Calculated properties

With PET-OMat-S (machine-learned potential), we obtain for Ge3Si5 [Pmm2] ((001) in-plane biaxial strain of +2%) (remark: without LO-TO splitting) a highest zone-center phonon frequency of 466 cm-1. With SevenNet-l3i5 (machine-learned potential), we obtain for LiSbTi2S6 [R3] (remark: without LO-TO splitting) a highest zone-center phonon frequency of 320 cm-1. Calculations on AgHf2 [I4/mmm] ((001) in-plane biaxial strain of +3%) with CHGNet 0.3.0 (machine-learned potential) (remark: doubtful: it relaxed to a cell whose proportions differ from the given one's by over 8%; without LO-TO splitting) yield a highest zone-center phonon frequency of 113 cm-1. Calculations on ZrSi4C5 [R3m] with PET-OMat-S (machine-learned potential) (remark: without LO-TO splitting) yield a highest zone-center phonon frequency of 867 cm-1. With DFT-PBEsol, we obtain for Ge5Si3 [P3m1] (remark: without LO-TO splitting) a highest zone-center phonon frequency of 472 cm-1. Calculations on Mo4Se5Te3 [Pm] with r²SCAN+D3(BJ)-ATM (remark: without LO-TO splitting) yield a highest zone-center phonon frequency of 336 cm-1. With GFN1-xTB (tight binding), we obtain for GaInPAs [R3m] (remark: without LO-TO splitting) a highest zone-center phonon frequency of 318 cm-1. Calculations on Al3GaAs4 [Amm2] (under uniaxial strain of -1.5% in the [100] direction) with r²SCAN+D3(BJ)-ATM (remark: without LO-TO splitting) yield a highest zone-center phonon frequency of 396 cm-1. Calculations on SnCs2Br6 [Fm-3m] (lattice parameters set to Cs2SnI6 values) with r²SCAN+SOC (remark: without LO-TO splitting) yield a highest zone-center phonon frequency of 199 cm-1. Calculations on FeSeS [Pmn2_1] ((100) in-plane biaxial strain of -2.4%) with PET-OMAD-S (machine-learned potential) (remark: without LO-TO splitting) yield a highest zone-center phonon frequency of 438 cm-1. With DFT-PBE, we obtain for rutile SnO2 (at p = 5 GPa) (remark: without LO-TO splitting) a highest zone-center phonon frequency of 740 cm-1. Experimentally, SnO2 (rutile, P42/mnm) at ambient pressure has a highest zone-centre phonon of 782 cm⁻¹ (single crystal, B2g, Raman active). Calculations on K2ClBr [R-3m] ((0001) in-plane biaxial strain of -2%) with DFT-PBEsol (remark: without LO-TO splitting) yield a highest zone-center phonon frequency of 150 cm-1. With PET-OMat-S (machine-learned potential), we obtain for HfCdRb2Te4 [P-6m2] (remark: without LO-TO splitting) a highest zone-center phonon frequency of 193 cm-1. Calculations on CdHgSe2 [P3m1] (lattice parameters set to HgMgSe2 values) with PET-MAD-S 1.6 (machine-learned potential) (remark: without LO-TO splitting) yield a highest zone-center phonon frequency of 193 cm-1. Calculations on BaSi [Cmcm] (at p = 1 GPa) with SevenNet-l3i5 (machine-learned potential) (remark: without LO-TO splitting) yield a highest zone-center phonon frequency of 266 cm-1. With GFN1-xTB (tight binding), we obtain for SnSi2Ge3 [Imm2] (under uniaxial strain of -1% in the [010] direction) (remark: without LO-TO splitting) a highest zone-center phonon frequency of 356 cm-1. With MACE-MPA-0 (machine-learned potential), we obtain for CoHfB [P-62m] (remark: without LO-TO splitting) a highest zone-center phonon frequency of 478 cm-1. With DFT-PBEsol, we obtain for wurtzite CdSe [P6_3mc] (remark: without LO-TO splitting) a highest zone-center phonon frequency of 186 cm-1. Calculations on wurtzite AlP [P63mc] (-3.6% biaxial strain in the (11-20) plane) with WC (remark: without LO-TO splitting) yield a highest zone-center phonon frequency of 459 cm-1. Calculations on AlRu2Nb [P4/mmm] (+2.25% [110]/[001] shear strain) with DFT (LDA) (remark: without LO-TO splitting) yield a highest zone-center phonon frequency of 378 cm-1. With DFT-PBE, we obtain for cubic GaAs (ε_biax = +2% in the (001) plane, all other strains zero) (remark: without LO-TO splitting) a highest zone-center phonon frequency of 244 cm-1. Experiment gives unstrained GaAs (F-43m) a highest zone-centre phonon of 267.5 cm⁻¹ (zone-centre TO phonon). With DFT (LDA), we obtain for SnOS [P2_13] (remark: without LO-TO splitting) a highest zone-center phonon frequency of 529 cm-1. Calculations on EuGeN2 [P3m1] with PET-OMat-S (machine-learned potential) (remark: without LO-TO splitting) yield a highest zone-center phonon frequency of 693 cm-1. With DFT (r2SCAN), we obtain for quartz-type BeF2 [P3_121] (remark: without LO-TO splitting) a highest zone-center phonon frequency of 861 cm-1. With PET-OMat-S (machine-learned potential), we obtain for WTaC [P3m1] (remark: without LO-TO splitting) a highest zone-center phonon frequency of 652 cm-1. Calculations on Ba2AgAuSb2 [P-6m2] with MACE-MPA-0 (machine-learned potential) (remark: without LO-TO splitting) yield a highest zone-center phonon frequency of 135 cm-1. Calculations on AgO4I [I-42m] with MACE-MPA-0+D3(BJ) (machine-learned potential) (remark: without LO-TO splitting) yield a highest zone-center phonon frequency of 746 cm-1. Calculations on ScBi2FeO6 [R3] with SevenNet-0 (machine-learned potential) (remark: without LO-TO splitting) yield a highest zone-center phonon frequency of 596 cm-1. Calculations on Sc3C2Br [P-3m1] with DFT (r2SCAN) (remark: without LO-TO splitting) yield a highest zone-center phonon frequency of 614 cm-1. With MACE-MPA-0 (machine-learned potential), we obtain for NbP [I4_1md] ((001) in-plane biaxial strain of +1%) (remark: without LO-TO splitting) a highest zone-center phonon frequency of 275 cm-1. In experiments on unstrained NbP (non-centrosymmetric body-centred tetragonal (NbAs type), I41md), the highest zone-centre phonon is 389.2 cm⁻¹ (single crystal, 300 K, polarized micro-Raman). With PET-MAD-S 1.6+D3(BJ) (machine-learned potential), we obtain for Sc2BiN3 [Immm] (remark: without LO-TO splitting) a highest zone-center phonon frequency of 504 cm-1. Calculations on a sheet of BiSbSTe2 (+1.5% biaxial strain in its plane) with MACE-MPA-0+D3(BJ) (machine-learned potential) (remark: without LO-TO splitting) yield a highest zone-center phonon frequency of 263 cm-1.